{"compound": "trigonal CuLaS2", "space_group": "P3m1", "method": "DFT-HSE06", "volume [Å³ per atom]": 23.1, "measured": "CuLaS2 (P21/c): volume = 20.70 Å³/atom (diffraction)"}
{"compound": "monoclinic CaGe4O9", "space_group": "C2", "system": "-1% (010) biaxial strain", "method": "DFT-r2SCAN", "lattice constant a [Å]": 7.136, "lattice constant b [Å]": 11.22, "lattice constant c [Å]": 4.668, "density [g/cm³]": 4.695, "mean distance to the nearest neighbour [Å]": 1.800, "shortest distance from Ca to its first shell of neighbours [Å]": 2.411, "measured": "unstrained CaGe4O9 (hexagonal): density = 4.61 g/cm³"}
{"compound": "chalcopyrite copper indium disulfide", "space_group": "I-42d", "system": "-1% (100) biaxial strain", "method": "DFT-PBEsol", "lowest optical phonon at the zone centre (negative if imaginary) [cm⁻¹]": 70.76}
{"compound": "cubic Cu2Ni6C", "space_group": "Fm-3m", "system": "in the unit cell of Ni6Zn2C", "method": "DFT-HSE06", "density of states within about 0.2 eV of the Fermi level [states/eV per atom]": 0.331}